DFT results

| crystal | symmetry | case | functional | result | lab value |
|---|---|---|---|---|---|
| ferrosoferric oxide | Amm2, orthorhombic | boron-on-oxygen substitution (B_O) (site 2 of 3), substituted fraction x = 1/24 | r²SCAN | lattice constant a 9.878 Å; lattice constant b 2.789 Å; lattice constant c 9.783 Å; mean distance from the doped site to its 4 nearest neighbours 2.024 Å; change in volume per atom 0.158 % | - |
| FeCrY₂ | R3m, rhombohedral | manganese-on-chromium substitution (Mn_Cr), substituted fraction x = 1/7 | r²SCAN | lattice constant a 3.724 Å; lattice constant c 22.49 Å; mean distance from the doped site to its 3 nearest neighbours 2.142 Å; change in volume per atom -0.314 % | - |
| Hf3VS8 | P2/m | Nb substituting for Hf (site 1 of 3), 1 in 6 | r²SCAN+D3(BJ) | lattice constant a 6.103 Å; lattice constant b 3.530 Å; lattice constant c 11.57 Å; mean distance from the doped site to its 6 nearest neighbours 2.478 Å; change in volume per atom -2.041 % | - |
| CoTbC | P4₂/mmc, tetragonal | yttrium-on-terbium substitution (Y_Tb), x_Y = 25% | GGA-PBEsol | lattice constant a 3.569 Å; lattice constant c 6.804 Å; mean distance from the doped site to its 4 nearest neighbours 2.477 Å; change in volume per atom 0.521 % | - |
| Ni₅Pd₇Co₂ | P3m1, trigonal | gold-on-nickel substitution (Au_Ni) (site 5 of 5), x_Au = 6.67% | r²SCAN | lattice constant a 2.683 Å; lattice constant c 29.75 Å; mean distance from the doped site to its 12 nearest neighbours 2.695 Å; change in volume per atom 1.262 % | - |
| Pt3Cu5 | R-3m | - | r²SCAN | lattice constant a 5.365 Å; lattice constant c 12.68 Å | - |
| Sn₂Pb₂S₃Se | R3̄m, rhombohedral | bismuth-on-lead substitution (Bi_Pb), substituted fraction x = 1/8 | r²SCAN | lattice constant a 4.210 Å; lattice constant c 41.34 Å; mean distance from the doped site to its 6 nearest neighbours 2.895 Å; change in volume per atom 0.524 % | - |
| Co2Al5 | P63/mmc | Ti substituting for Al (next to 6 Al and 6 Co), 1 in 20 | r²SCAN | lattice constant a 7.646 Å; lattice constant c 7.538 Å; mean distance from the doped site to its 12 nearest neighbours 2.578 Å; change in volume per atom 1.109 % | - |
| Hg₇CdS₃Te₅ | P1, triclinic | - | r²SCAN | lattice constant a 4.473 Å; lattice constant b 7.766 Å; lattice constant c 15.45 Å | - |
| Pd₂SrGe₂ | I4/mmm, tetragonal | - | r²SCAN | lattice constant a 4.402 Å; lattice constant c 10.28 Å; density 7.432 g/cm³; mean distance to the nearest neighbour 2.697 Å; shortest distance between two atoms 2.525 Å | a = 4.397, c = 10.065 Å (ThCr2Si2-type body-centered tetragonal, X-ray powder diffraction) |
| Sr2SnO4 | Cmce | Re substituting for Sn, 1 in 4 | HSE | lattice constant a 5.681 Å; lattice constant b 12.48 Å; lattice constant c 5.785 Å; mean distance from the doped site to its 6 nearest neighbours 2.020 Å; change in volume per atom -1.049 % | - |
| Sn₂Zr₃Sc | P4̄m2, tetragonal | - | r²SCAN | lattice constant a 4.183 Å; lattice constant c 7.911 Å | - |
| ULi₄O₅ | I4/m, tetragonal | phosphorus-on-oxygen substitution (P_O) (next to 5 Li and 1 U), substituted fraction x = 1/20 | GGA-PBEsol | lattice constant a 6.860 Å; lattice constant c 4.405 Å; mean distance from the doped site to its 6 nearest neighbours 2.441 Å; change in volume per atom 5.214 % | - |
| InKTe₂ | I4/mcm, tetragonal | - | r²SCAN | lattice constant a 8.730 Å; lattice constant c 7.388 Å | a = 8.52, c = 7.39 Å |
| Mg3Cd3Se4Te2 | P3m1 | - | r²SCAN | lattice constant a 4.384 Å; lattice constant c 21.46 Å | - |
| In2Al4AsSb5 | P1 | - | r²SCAN | lattice constant a 4.380 Å; lattice constant b 7.233 Å; lattice constant c 11.59 Å | - |
| tantalum(IV) sulfide | - | isolated sheet | r²SCAN | lattice constant a 3.339 Å; height between the outermost atoms 3.100 Å | - |
| Ag₂BaSiSe₂Te₂ | C2, monoclinic | arsenic-on-selenium substitution (As_Se), substituted fraction x = 1/8 | r²SCAN | lattice constant a 10.23 Å; lattice constant b 8.541 Å; lattice constant c 7.214 Å; mean distance from the doped site to its nearest neighbour 2.318 Å; change in volume per atom 0.215 % | - |
| ZnHg₃Se₄ | I4̄2m, tetragonal | - | r²SCAN | lattice constant a 6.052 Å; lattice constant c 12.08 Å; density 7.381 g/cm³; mean distance to the nearest neighbour 2.542 Å; shortest distance between two atoms 2.462 Å | - |
| In₅N₄P | R3m, rhombohedral | - | r²SCAN | lattice constant a 3.636 Å; lattice constant c 45.43 Å; density 6.330 g/cm³; mean distance to the nearest neighbour 2.197 Å; shortest distance between two atoms 2.146 Å | - |
| IrWNb₆ | Amm2, orthorhombic | tin-on-niobium substitution (Sn_Nb) (site 1 of 4), substituted fraction x = 1/24 | r²SCAN | lattice constant a 4.592 Å; lattice constant b 6.485 Å; lattice constant c 9.228 Å; mean distance from the doped site to its 8 nearest neighbours 2.873 Å; change in volume per atom 0.648 % | - |
| Ru₂YLaSi₂ | P4mm, tetragonal | - | r²SCAN | lattice constant a 4.230 Å; lattice constant c 6.859 Å | - |
| α-lead monoxide | - | manganese-on-lead substitution (Mn_Pb), substituted fraction x = 1/16 | r²SCAN+rVV10 | lattice constant a 3.955 Å; lattice constant c 5.027 Å; change in volume per atom -0.846 % | - |
| cubic boron monoarsenide | F4̄3m, cubic | chlorine-on-arsenic substitution (Cl_As), substituted fraction x = 1/27 | r²SCAN | lattice constant a 4.802 Å; mean distance from the doped site to its 4 nearest neighbours 2.348 Å; change in volume per atom 0.970 % | - |
| AlNiPtLa | R3m, rhombohedral | iron-on-aluminum substitution (Fe_Al), substituted fraction x = 1/8 | r²SCAN | lattice constant a 4.262 Å; lattice constant c 15.11 Å; mean distance from the doped site to its 6 nearest neighbours 2.504 Å; change in volume per atom -0.259 % | - |
| Al₅GaSbAs₅ | Pmm2, orthorhombic | - | r²SCAN | lattice constant a 4.073 Å; lattice constant b 4.073 Å; lattice constant c 17.24 Å; density 4.069 g/cm³; mean distance to the nearest neighbour 2.481 Å; mean distance from Ga to its 4 nearest neighbours 2.536 Å | - |
| Ir₃MoZr₄ | I4/mmm, tetragonal | iron-on-iridium substitution (Fe_Ir) (site 2 of 2), substituted fraction x = 1/12 | r²SCAN | lattice constant a 4.682 Å; lattice constant c 12.98 Å; mean distance from the doped site to its 8 nearest neighbours 2.830 Å; change in volume per atom -0.312 % | - |
| Cu₃SbS₄ | P4̄3m, cubic | arsenic-on-sulfur substitution (As_S), x_As = 6.25% | r²SCAN | lattice constant a 5.383 Å; mean distance from the doped site to its 4 nearest neighbours 2.399 Å; change in volume per atom 0.692 % | - |
| Ga₃Cu₂La | P6/mmm, hexagonal | tin-on-gallium substitution (Sn_Ga), substituted fraction x = 1/18 | r²SCAN | lattice constant a 5.436 Å; lattice constant c 4.094 Å; mean distance from the doped site to its 8 nearest neighbours 2.781 Å; change in volume per atom 1.580 % | - |
| GaFe₃Si₂ | P6/mmm, hexagonal | - | GGA-PBEsol | lattice constant a 4.893 Å; lattice constant c 3.777 Å; density 6.223 g/cm³; mean distance to the nearest neighbour 2.373 Å; mean distance from Ga to its 6 nearest neighbours 2.446 Å | - |
| Ta2PdSe6 | C2/m | - | r²SCAN+rVV10 | lattice constant a 12.63 Å; lattice constant b 3.379 Å; lattice constant c 10.50 Å | a = 12.418, b = 3.369, c = 10.395 Å (layered monoclinic, single crystal, 100 K, synchrotron single-crystal XRD, on the paper's own axes) |
| MnCoPtZn | F-43m | Ga substituting for Co, 1 in 8 | r²SCAN | lattice constant a 5.993 Å; mean distance from the doped site to its 8 nearest neighbours 2.657 Å; change in volume per atom 1.268 % | - |